crystal, space group, system, expt., functional, remark, result
MgIn7, Fm-3m, -, -, SevenNet-l3i5 (machine-learned potential), -, formation enthalpy -0.01 eV per atom
Cu1 Ru5 W2, "Amm2, no. 38", -, -, DFT-PBEsol, without LO-TO splitting, highest-frequency Γ mode without LO–TO splitting 260 1/cm
Sb2S3, -, sheet, -, HSE06@PBE, "doubtful: the cells may differ in a second way, such as a distortion that only some of them made, so their differences needn't come from the stated change", calculated electronic band gap 1.94 eV
Cu1 Mg1 Ru1 Zn1, "Pmmm, no. 47", (001) plane strained biaxially by +2.4%, -, DFT (LDA), -, average volume per atom 13.5 A^3/atom
Hf2 Te6 V1, "C2/m, no. 12", -, -, rev-vdW-DF2, -, mean V-site bond distance (CN = 6) 2.768 Å
ZnAl2O4 spinel, Fd-3m, +1.2% biaxial strain in the (111) plane, -, GLLB-SC, -, calculated electronic band gap 6.43 eV
Ge2 Sc2 Se7, "C2/m, no. 12", -, -, vdW-DF, -, average volume per atom 30.2 A^3/atom
C₇H₇NO₃S, "P1̄, no. 2", -, -, PET-MAD-S 1.6+D3(BJ) (machine-learned potential), without LO-TO splitting, highest-frequency Γ mode without LO–TO splitting 3227 1/cm
Al6N3P2As, Pmm2, at 16 GPa, -, DFT-PBEsol, -, average volume per atom 11.3 A^3/atom
Ba1 La1 Ni1 O6 Sb1, "Cm, no. 8", -, -, CHGNet 0.3.0 (machine-learned potential), -, "arithmetic mean of the Voigt and Reuss shear moduli 44.92 GPa; E_VRH 121.4 GPa; polycrystalline Poisson's ratio ν (Hill average) 0.351; longitudinal wave velocity of the polycrystalline aggregate 5.364 km s⁻¹; speed of sound (shear waves, polycrystal) 2.568 km s⁻¹; Debye temperature from elastic constants 361.3 K"
Cr1 Pb1 Pt6, "P4/mmm, no. 123", -, -, revTPSS, -, "near-Fermi-level density of states (DOS, window half-width ≈ 0.2 eV) 1.018 states/eV per atom; near-EF spin polarization 51.40 %; largest local spin magnetic moment μ_spin 2.774 Bohr magnetons"
Ir1 Sr3, "P6₃22, no. 182", -, -, TM, doubtful: it includes the strain energy of another functional's geometry, formation enthalpy 0.03 eV per atom
CoCuBi3, P63mc, -, -, DFT-PBEsol, -, "near-Fermi-level density of states (DOS, window half-width ≈ 0.2 eV) 0.754 states/eV per atom"
triniobium aluminide (Nb₃Al), "P4/mmm, no. 123", -, -, DFT-PBEsol, -, average volume per atom 17.0 A^3/atom
Cu1 Ni1 Rh4, "P3m1, no. 156", "under uniaxial strain of -2.4% in the [0001] direction, other dimensions fixed", -, DFT-PBEsol, -, nearest-neighbor distance averaged over all atoms 2.548 Å; shortest Ni–neighbor distance in the first coordination shell 2.502 Å; longest Ni bond length in the first coordination shell 2.651 Å
Hf1 N1 O2 Y1, "I2₁2₁2₁, no. 24", at 20 gigapascals, -, TASK, -, harmonic average of the effective mass of holes over crystal directions 1.011 mₑ
Nb8 Pb1, "I4/mmm, no. 139", -, -, DFT (r2SCAN), -, average volume per atom 18.8 A^3/atom
Au3 Mn1, "I4/mmm, no. 139", -, -, MACE-MPA-0 (machine-learned potential), not the ground state, lowest ω_opt(Γ) (< 0 if imaginary) 51.20 1/cm
Au2 Ca1 Ga2 Sr1, "P3̄m1, no. 164", uniaxial [0001] strain of -2%, -, DFT (r2SCAN), -, mean transverse strain ε_trans 0.501 %
barium vanadium sulfide (BaVS₃), "Pm3̄m, no. 221", at 4 gigapascals, -, DFT (r2SCAN), doubtful, magnetization M 0.19 μB per atom
Au2 Fe3 Ho1, "P6/mmm, no. 191", keeping the HoFe₃Cu₂ lattice, -, MVS, -, "near-Fermi-level density of states (DOS, window half-width ≈ 0.2 eV) 1.087 states/eV per atom; near-EF spin polarization -71.73 %; largest local spin magnetic moment μ_spin 3.742 Bohr magnetons"
Lu2 N3 O1 Ta1, "Immm, no. 71", -, -, DFT (r2SCAN), -, mass per unit volume 10.62 g cm⁻³; nearest-neighbor distance averaged over all atoms 2.035 Å; cell parameter a 3.853 Å; length of lattice vector b 3.965 Å; c-axis length 12.05 Å; Lu-site bond distance averaged over the first neighbor shell 2.122 Å
beta-indium monoselenide, "P6₃/mmc, no. 194", "+2.4% shear, axes [11̄00] and [112̄0]", "InSe (P63/mmc): band gap 1.34 eV (as the energy of the lowest free exciton, at 17 K, by optical absorption, on a single crystal)", HSE06+D3, -, calculated minimum direct band gap 1.266 eV; energy difference ΔE with respect to the unstrained lattice 1.293 meV/atom; shear stress component 0.566 GPa
Al1 In1 O3, "R3c, no. 161", -, -, DFT (LDA), -, mean clamped-ion dielectric constant 4.175; orientationally averaged refractive index in the long-wavelength limit 2.043; double refraction (ne − no) -0.065
Pb1 S4 Te2 Zn5, "R3, no. 146", -, -, DFT (r2SCAN), -, absorption edge at α = 10 μm⁻¹ 3.015 eV; reflectance R at λ = 589 nm 23.48 %; index of refraction at 589 nm 2.880; k (589 nm) 0.000; index of refraction at 193 nm 2.035; k (193 nm) 2.124
Re1 S1 Se5 W2, "Cm, no. 8", (001) plane strained biaxially by -1.5%, -, r2SCAN+rVV10, -, calculated electronic band gap 0.00 eV
Al1 As1 In2 N2, "P3m1, no. 156", -, -, PET-OMAD-S (machine-learned potential), -, bulk modulus K 99 GPa
TiCrAs, P-62m, -, -, DFT (r2SCAN), -, cell parameter a 6.595 Å; c-axis length 3.326 Å; mass per unit volume 6.950 g cm⁻³; nearest-neighbor distance averaged over all atoms 2.478 Å
TiNi6As, P4/mmm, -, -, LAK, -, "near-Fermi-level density of states (DOS, window half-width ≈ 0.2 eV) 0.564 states/eV per atom"
Cu3 Mg4 Pt1, "P4/mmm, no. 123", -, -, SevenNet-0 (machine-learned potential), -, "elastic constant C44 46.37 GPa; polycrystalline Poisson's ratio ν (Hill average) 0.390; longitudinal wave velocity of the polycrystalline aggregate 4.104 km s⁻¹; speed of sound (shear waves, polycrystal) 1.740 km s⁻¹; Debye temperature from elastic constants 233.8 K"
Au1 Cu1 S1, "Cmcm, no. 63", -, -, LAK, -, calculated minimum direct band gap 0.704 eV
Cd4 Mg1 S8 Zn3, "P3m1, no. 156", uniaxial [0001] strain of -1.6%, -, DFT-PBEsol, -, effective mass of electrons 0.15 mₑ